Computed values

With PBEsol, we obtain for Fe2Co3PtNi2 [Pmmm, No. 47] (-1% (001) biaxial strain) a lattice constant a of 3.548 Å, a lattice constant b of 3.562 Å, a lattice constant c of 7.079 Å, a density of 11.15 g/cm³, a mean distance to the nearest neighbour of 2.465 Å and a shortest distance from Ni to its first shell of neighbours of 2.464 Å.
With PBE, we obtain for CdZnPt2F12 [P-1, No. 2] a lattice constant a of 5.201 Å, a lattice constant b of 5.596 Å, a lattice constant c of 9.200 Å, a density of 5.836 g/cm³, a mean distance to the nearest neighbour of 1.990 Å and a shortest distance from Cd to its first shell of neighbours of 2.250 Å.
With MACE-MPA-0+D3(BJ) (machine-learned potential), we obtain for Ga3Sc2AlPN5 [P3, No. 143] (+4.5% (11-20) biaxial strain) a volume of 13.8 Å³/atom.
Calculations on Ag6ZnIn [P4/mmm, No. 123] (uniaxial strain ∥ [100]: -2.4%) with PET-MAD-S 1.6 (machine-learned potential) yield a volume of 17.5 Å³/atom.
Calculations on Mo2SSe2Te [P3m1, No. 156] (+1.5% (0001) biaxial strain) with PBE0@PBE yield a computed band gap of 1.48 eV.
With rev-vdW-DF2, we obtain for ordered SnS0.5Se0.5 [Amm2, No. 38] a volume of 25.5 Å³/atom.
With LDA, we obtain for Mo4MnFeB4 [P4/m, No. 83] (remark: doubtful: it includes the strain energy of another functional's geometry) a formation energy of -0.52 eV/atom.
Calculations on VTaO4 [Cmmm, No. 65] with PBEsol yield a volume of 10.9 Å³/atom.
Calculations on MgSnH3 [Cmcm, No. 63] with PW91 yield a density of states within about 0.2 eV of the Fermi level of 0.170 states/eV per atom.
Calculations on antifluorite beryllium carbide (uniaxial strain ∥ [110]: +3%) with PW91 yield a computed band gap of 1.00 eV.
With PET-OMat-S+D3(BJ) (machine-learned potential), we obtain for MnBi2Te4 [R-3m, No. 166] (uniaxial strain ∥ [11-20]: +4.5%) (remark: not the ground state) an energy relative to the unstrained cell of 7.834 meV/atom and a uniaxial stress, positive in tension of 1.830 GPa.
With PBE, we obtain for Bi2S2Te [I4/mmm, No. 139] (P = 2 GPa) (remark: doubtful) a density of states within about 0.2 eV of the Fermi level of 0.131 states/eV per atom.
Calculations on PdBi [P63/mmc] with SevenNet-l3i5 (machine-learned potential) yield a volume of 23.2 Å³/atom. When PdBi (P63/mmc) is measured, the volume is 22.04 Å³/atom (diffraction).
Calculations on Th2BiN2 [I4/mmm, No. 139] (P = 2 GPa) with PET-OMat-S (machine-learned potential) yield a volume of 23.0 Å³/atom. When Th2BiN2 (I4/mmm) at ambient pressure is measured, the volume is 22.62 Å³/atom (diffraction).
With PBE, we obtain for CoNiSb6 [C2/m] a volume of 24.2 Å³/atom.
Calculations on TaNO [C2/m] (+1.6% biaxial strain in the (001) plane, other dimensions held) with r²SCAN yield a mean electron effective mass of 1.25 m_e.
With PBE, we obtain for Ba2BiNbO6 [P4/mmm, No. 123] (P = 1.5 GPa) a lattice constant a of 4.311 Å, a lattice constant c of 8.610 Å, a density of 6.978 g/cm³, a mean distance to the nearest neighbour of 2.261 Å, a shortest distance from Nb to its first shell of neighbours of 1.925 Å and a longest distance from Nb to its first shell of neighbours of 2.156 Å.
Calculations on TaTi3Si4 [Pmmm, No. 47] with PBE (remark: doubtful: it includes the strain energy of another functional's geometry) yield a formation energy of -0.46 eV/atom.
Calculations on Ti4C3N [R-3m, No. 166] with PBE yield a formation energy of -1.13 eV/atom.
With LDA, we obtain for LiYZn6P5 [I4mm, No. 107] (P = 1.5 GPa) a volume of 16.3 Å³/atom.
Calculations on hexagonal La2O3 [P-3m1] (+1.5% biaxial strain in the (0001) plane) with revPBE yield a static dielectric constant of 39.4. In experiments on unstrained La2O3 (P-3m1), the static permittivity is 30 (approximate value).
Calculations on Ga2Al2AsSb3 [R3m, No. 160] with PBEsol yield a bulk modulus of 56 GPa.
Calculations on InB5N6 [P-62m, No. 189] with PET-OMat-S+D3(BJ) (machine-learned potential) yield a lowest optical phonon at the zone centre (negative if imaginary) of -183.1 cm⁻¹.
Calculations on face-centered tetragonal indium with AM05 yield a density of states within about 0.2 eV of the Fermi level of 0.438 states/eV per atom and a mean Fermi velocity of 15.03 10⁵ m/s.
With MACE-MPA-0 (machine-learned potential), we obtain for Ti4CN3 [Cmmm] (+1.2% uniaxial strain along [001]) a volume of 9.7 Å³/atom.
Calculations on ordered ZnSe0.5Te0.5 [P3m1, No. 156] (P = 4 GPa) with MACE-MPA-0 (machine-learned potential) yield a lowest optical phonon at the zone centre (negative if imaginary) of 41.68 cm⁻¹.
With r²SCAN, we obtain for PdCuAuGe [F-43m, No. 216] (P = 5 GPa) a density of states within about 0.2 eV of the Fermi level of 0.292 states/eV per atom and a mean Fermi velocity of 9.457 10⁵ m/s.
Calculations on Ba2AsNbO6 [P4/mmm, No. 123] with MACE-MPA-0 (machine-learned potential) yield a lowest optical phonon at the zone centre (negative if imaginary) of -410.5 cm⁻¹.
Calculations on TiMo [Cmmm, No. 65] with EAM (force field) (remark: doubtful: it relaxed to a cell whose proportions differ from the given one's by over 8%) yield a volume of 16.5 Å³/atom.
With PBEsol, we obtain for CdHgSSe [R3m, No. 160] (-4.5% (0001) biaxial strain) a strain normal to the (0001) plane of 4.256 %.
Calculations on InAl3P2As2 [Pmm2, No. 25] (uniaxial strain ∥ [100]: +0.8%) with HSE06@PBE yield a computed smallest direct gap of 2.065 eV.
Calculations on SnReO5 [Amm2, No. 38] with SCAN yield a net magnetic moment of 0.00 μB/atom.